- CuAl2O4 spinel, uniaxial strain ε = +1% along [111]: PBEsol density of states within about 0.4 eV of the Fermi level 0.485 states/eV per atom, spin polarisation near the Fermi level -69.23 %, largest spin moment on one atom 0.634 μB, energy relative to the unstrained cell 0.534 meV/atom, uniaxial stress, positive in tension 2.077 GPa
- C22H24S2 (P-1), external pressure of 3 GPa: optB88-vdW calculated smallest direct gap 2.511 eV
- Ca2LaPt2PdGa3 (Amm2), at 3 GPa: PBEsol volume 19 Å³/atom
- Pb5GeO8 (P-1), +2% biaxial strain in the (001) plane: r2SCAN+rVV10 energy relative to the unstrained cell 5.347 meV/atom, mean in-plane stress, positive in tension 2.792 GPa
- bismuth tungsten oxide (Bi2WO6) (Aea2), (100) biaxial strain, ε = +2%: PBEsol (remark: doubtful) mean electron mass 1.26 m_e
- Ti2CoCu (I4/mmm): r2SCAN+rVV10 density of states within about 0.2 eV of the Fermi level 0.763 states/eV per atom, spin polarisation near the Fermi level -0.23 %, largest spin moment on one atom 0.765 μB
- intermetallic W2Mo5 (I4/mmm): EAM (force field) elastic constant C44 123.8 GPa, Poisson's ratio (Hill average) 0.305, longitudinal speed of sound in a polycrystal 6.064 km/s, transverse speed of sound in a polycrystal 3.212 km/s, elastic Debye temperature 426.2 K
- La2CoAg (P21/m), +0.75% uniaxial strain along [010]: r2SCAN longest distance from La to its first shell of neighbours 2.992 Å
- BaSr3Zr4O12 (P-42m), +1% biaxial strain in the (001) plane: r2SCAN energy relative to the unstrained cell 2.555 meV/atom, mean in-plane stress, positive in tension 2.893 GPa
- intermetallic Nb7Ni (R-3m), constrained to the Nb7Pt lattice: HSE06 density of states within about 0.4 eV of the Fermi level 0.794 states/eV per atom
- Mg2AsBiO6 (R3): HSEsol volume 11 Å³/atom
- calcium copper oxide (CaCu2O3) (Pmmn), under uniaxial strain of +3% in the [100] direction, other dimensions fixed: HSE06 calculated band gap 0.0 eV
- MgSiO3 (Pbca), +3% shear strain between [010] and [001]: PBEsol (remark: without LO-TO splitting) top optical phonon 1122 cm-1; vs observed: unstrained MgSiO3 (Pbca): highest zone-centre phonon 1152 cm⁻¹ (60 K, polarised infrared reflectance)
- tungsten phosphide (WP4) (C2/c): rev-vdW-DF2 density of states within about 0.2 eV of the Fermi level 0.108 states/eV per atom
- intermetallic LiTiRhPb (F-43m): PBEsol bulk modulus 129 GPa
- K2MgCl2Br2 (I4/mmm): HSE06 calculated smallest direct gap 5.759 eV
- scandium uranium oxide (Sc6UO12) (R-3): HSE06 calculated band gap 4.0 eV
- cadmium antimonide (CdSb2) (P-3m1): TM density of states within about 0.2 eV of the Fermi level 0.404 states/eV per atom, mean Fermi velocity 9.021 10⁵ m/s
- PbFI, 2D sheet, uniaxial strain ε_yy = +2%, y in-plane and ⊥ shortest lattice vector: PBEsol energy relative to the unstrained cell 1.353 meV/atom, uniaxial stress, positive in tension 0.862 N/m
- Ir2RhCo4Ni (P4/mmm): HLE17 density of states within about 0.2 eV of the Fermi level 0.846 states/eV per atom, spin polarisation near the Fermi level -62.72 %, largest spin moment on one atom 1.932 μB
- copper vanadium oxide (CuV3O8) (C2/m), +1% equibiaxial strain in (010), other strain components zero: r2SCAN mean distance to the nearest neighbour 1.735 Å, shortest distance from Cu to its first shell of neighbours 1.891 Å, longest distance from Cu to its first shell of neighbours 1.891 Å
- vanadium copper carbide (V5CuC2) (Immm): BEEF-vdW density of states within about 0.2 eV of the Fermi level 0.738 states/eV per atom
- TaNbSn4 (I422), +3% biaxial strain in the (110) plane: PBEsol volume 23 Å³/atom
- Rb3BiAs6Se12 (P-3), constrained to the K3BiAs6Se12 lattice: PBEsol mean electron mass 0.30 m_e